DFT results

According to HSE06, tetragonal HfScIr2 intermetallic (space group P4_2/mmc, no. 131) (+3.6% uniaxial strain along [100]) (remark: doubtful: the cells may differ in a second way, such as a distortion that only some of them made, so their differences needn't come from the stated change) has an electronic DOS in a window of about ±0.4 eV centered on the Fermi energy of 0.410 states/eV per atom.

At the r2SCAN level, orthorhombic titanium aluminum sulfide TiAlS3 (space group Pnma, no. 62) shows a magnetization M of 0.20 μB/atom.

At the SCAN level, WZnAl2 (space group Pmm2) (remark: doubtful: it includes the strain energy of another functional's geometry) shows a formation enthalpy of -0.04 eV/atom.

According to PBEsol, monoclinic hafnium niobium cobalt silicide HfNbCoSi2 (space group C2/m, no. 12) (+1.5% biaxial strain in the (010) plane) has an electronic DOS in a window of about ±0.2 eV centered on the Fermi energy of 0.610 states/eV per atom, an energy difference ΔE with respect to the unstrained lattice of 5.937 meV atom⁻¹ and an average in-plane stress (tensile positive) of 4.231 GPa.

At the EAM (force field) level, tetragonal Mo3Co4Ni5 intermetallic (space group P4/mmm, no. 123) (-0.75% uniaxial strain along [110]) shows an average volume per atom of 12.0 Å3/atom.

According to SevenNet-0 (machine-learned potential), hexagonal lanthanum copper titanium sulfide La3CuTiS7 (space group P6_3, no. 173) (remark: without LO-TO splitting) has a highest-frequency Γ mode without LO–TO splitting of 407 1/cm.

At the PBEsol level, Mg3S2Se (space group Cm) shows an average volume per atom of 23.7 Å3/atom.

At the AM05 level, a sheet of AgP2BiSe6 shows an electron band mass of 0.20 mₑ.

At the HSE06 level, monoclinic Ga2SSe2 (space group C2/m, no. 12) (on the lattice of Sc2SSe2) shows a calculated smallest direct gap of 1.293 eV.

At the r2SCAN level, rhombohedral Fe7Cr6 intermetallic (space group R-3m, no. 166) (+2% biaxial strain in the (0001) plane, other dimensions held) shows an electronic DOS in a window of about ±0.4 eV centered on the Fermi energy of 1.056 states/eV per atom, a spin polarization near the Fermi level of 32.05 %, a largest local spin magnetic moment μ_spin of 3.269 μB, an energy difference ΔE with respect to the unstrained lattice of 18.46 meV atom⁻¹ and an average in-plane stress (tensile positive) of 2.785 GPa.

At the PBEsol+SOC level, cubic rubidium ruthenium iodide Rb2RuI6 (space group Fm-3m, no. 225) shows a largest local spin magnetic moment μ_spin of 1.157 μB and a maximum absolute local orbital moment of 0.274 μB.

According to MACE-MPA-0 (machine-learned potential), rhombohedral barium strontium ruthenium oxide Ba2SrRuO6 (space group R-3, no. 148) has a C44 of 22.65 GPa, an isotropic Poisson ratio (VRH) of 0.425, a longitudinal wave speed c_L in a polycrystal of 4.499 km/s, a speed of sound (shear waves, polycrystal) of 1.628 km/s and an elastic-constant Debye temperature T_D of 217.8 K.

At the PET-OMAD-S (machine-learned potential) level, monoclinic Mg5Sn2 intermetallic (space group C2/m, no. 12) shows an average volume per atom of 22.3 Å3/atom.

At the r²SCAN+rVV10 level, triclinic C10H14O4Pt (space group P-1, no. 2) (-2.4% biaxial strain in the (001) plane, other dimensions held) (remark: doubtful) shows a m_h* (harmonic average over directions) of 1.852 mₑ.

At the PBEsol level, Cd2Zn2S3Se (space group P3m1) shows a formation enthalpy of -0.66 eV/atom.

At the PBEsol level, cubic LiZrRhSn intermetallic (space group F-43m, no. 216) shows a minimum optical phonon frequency ω_min at the Γ point (imaginary modes negative) of 173.1 1/cm, a mean electronic dielectric constant ε_∞ of 17.98, a directionally averaged long-wavelength refractive index of 4.241 and an extraordinary minus ordinary refractive index of 0.000.

At the LDA level, tetragonal MnRhPd6 intermetallic (space group P4/mmm, no. 123) (remark: doubtful) shows an electronic DOS in a window of about ±0.4 eV centered on the Fermi energy of 1.367 states/eV per atom and a largest local spin magnetic moment μ_spin of 3.886 μB.

At the r2SCAN level, rhombohedral Pb3MgS2Se2 (space group R3m, no. 160) shows a calculated bandgap energy of 0.60 eV.

At the OFR2 level, orthorhombic vanadium chromium silicide V2CrSi6 (space group C222, no. 21) (+2% biaxial strain in the (100) plane) shows an electronic DOS in a window of about ±0.2 eV centered on the Fermi energy of 0.605 states/eV per atom.

At the PET-MAD-S 1.6+D3(BJ) (machine-learned potential) level, trigonal SnHf4S3Se7 (space group P3m1, no. 156) shows a Voigt–Reuss–Hill shear modulus of 21.70 GPa, a VRH Young's modulus of 54.21 GPa, a C11 of 121.5 GPa, a C12 of 27.80 GPa, a C13 of 10.91 GPa and a C33 of 37.58 GPa.

According to PBEsol, tetragonal Y4CuZn intermetallic (space group P4/mmm, no. 123) has an average volume per atom of 24.5 Å3/atom.

According to SevenNet-0+D3(BJ) (machine-learned potential), monoclinic AlAgSe2O8 (space group C2/m, no. 12) has a Voigt–Reuss–Hill shear modulus of 28.71 GPa, a VRH Young's modulus of 72.61 GPa, an isotropic Poisson ratio (VRH) of 0.265, a longitudinal wave speed c_L in a polycrystal of 4.470 km/s, a speed of sound (shear waves, polycrystal) of 2.528 km/s and an elastic-constant Debye temperature T_D of 356.3 K.

At the PET-OMat-S+D3(BJ) (machine-learned potential) level, cubic cesium auride (CsAu) (space group Pm-3m, no. 221) (at 4 GPa) shows an average volume per atom of 31.7 Å3/atom. In experiments on CsAu (Pm-3m) at ambient pressure, the volume is 38.60 Å³/atom (293 K, diffraction).

According to HISS, monoclinic MnFeCo2Ni6 intermetallic (space group P2_1/m, no. 11) has an electronic DOS in a window of about ±0.4 eV centered on the Fermi energy of 0.188 states/eV per atom, a spin polarization near the Fermi level of -10.33 % and a largest local spin magnetic moment μ_spin of 3.995 μB.